DFT results

AlIn5P4Sb2 (Cm) (uniaxial strain ∥ [010]: +0.5%) was studied in optPBE-vdW, where its V/N equals 29.0 Å3/atom.

Measurements on AgBiTe2 (P-3m1) find a volume of 29.89 Å³/atom (diffraction). silver bismuth telluride (R-3m) (input structure in space group P-3m1) was studied in PBE0, where its V/N equals 29.4 Å3/atom.